Calculated properties

With HSEsol, we obtain for the (0 1 0) monoclinic wolframite-type copper tungstate surface (5.5 Å film) (remark: not the ground state) a maximum local spin moment of 0.777 μB.
Calculations on a nanosheet of Br6 Mg2 V1 in C2/m, no. 12 (2 layers) with TASK yield a maximum local spin moment of 2.786 μB.
With HSE12s, we obtain for the (1 0 0) surface plane of Rb2CrCl4 (rubidium tetrachlorochromate(II)) in I4/mmm, no. 139 (5.0 Å film) a maximum local spin moment of 3.627 μB.
Calculations on trirutile-type nickel tantalate with PBEsol yield a maximum local spin moment of 1.559 μB. When it is measured, the ordered moment is 1.6 μB (for Ni, 1.5 K, neutron powder diffraction).
With r²SCAN+rVV10, we obtain for the (100) surface of CuMoO4 in Cmcm (8.4 Å film) (remark: doubtful) a maximum local spin moment of 0.483 μB.
With HSE03, we obtain for a S substitutional on O (6-fold site) in orthorhombic La2CoO4 in Cmce, no. 64 (1 in 16) a maximum local spin moment of 2.615 μB.
With r²SCAN+D3(BJ), we obtain for CuAsF5 in C2/c (remark: not the ground state) a maximum local spin moment of 0.788 μB.
Calculations on the (001) surface of MnBiSe2Br in Pnma (12.7 Å film) with r2SCAN (remark: not the ground state) yield a maximum local spin moment of 4.539 μB.
Calculations on the (001) surface of PaCl4 in I41/amd (5.6 Å film) with HSE06 yield a maximum local spin moment of 0.924 μB.
With r2SCAN, we obtain for F2 Mg1 Mn2 O8 P2 in P-1, no. 2 a maximum local spin moment of 3.482 μB.
Calculations on the (1 0 0) F1 Pr1 S1 surface in P4/nmm, no. 129 (3.9 Å film) with HSEsol yield a maximum local spin moment of 1.925 μB.
With r²SCAN+D3(BJ), we obtain for Al2 Cl8 V1 in C2/c, no. 15 a maximum local spin moment of 2.608 μB.
Calculations on O9 Ru1 Sr3 Zr2 in P4/mmm, no. 123 with r²SCAN+D3(BJ)-ATM (remark: doubtful) yield a maximum local spin moment of 1.267 μB.
With r²SCAN+SOC, we obtain for Cr2 Mn1 Se4 in Fd-3m, no. 227 a maximum local spin moment of 4.329 μB and a maximum absolute site-resolved orbital moment m_orb of 0.008 μB.
Calculations on Sr2CrNbO6 in C2/m with WC (remark: not the ground state) yield a maximum local spin moment of 2.541 μB.
Calculations on Ni2AsPO8 in Imm2 with TPSS yield a maximum local spin moment of 0.894 μB.
With PBEsol, we obtain for neutral interstitial Mn in Ba1 Mn1 O8 S2 in R-3, no. 148 (36-atom cell) a maximum local spin moment of 4.339 μB.
Calculations on Nb2VO6 in C2/m with HSE06 yield a maximum local spin moment of 2.666 μB.
Calculations on a neutral C antisite on the N site in C3 N1 in Cmmm, no. 65 (32-atom cell) with sX-LDA (remark: doubtful: differences from other cells or methods may come from unequal k-meshes, smearings or other settings) yield a maximum local spin moment of 0.000 μB.
Calculations on the (1 0 0) surface plane of CuTa2O6 (copper(II) tantalate) in Imm2, no. 44 (11.3 Å film) with HSEsol yield a maximum local spin moment of 0.724 μB.
Calculations on Cu2 O5 W1 in C2/m, no. 12 with r2SCAN yield a maximum local spin moment of 0.687 μB.
Calculations on EuF3 (europium(III) fluoride) in Pnma, no. 62 with vdW-DF2 yield a maximum local spin moment of 5.883 μB.
Calculations on Ca1 O5 V2 in P21/m, no. 11 with rev-vdW-DF2 yield a maximum local spin moment of 0.900 μB.
With HISS, we obtain for the (1 1 0) Fe5 O8 surface in C2/m, no. 12 (14.3 Å film) (remark: doubtful: the run may have ended in a false, metastable or unconverged electronic or spin state) a maximum local spin moment of 4.220 μB.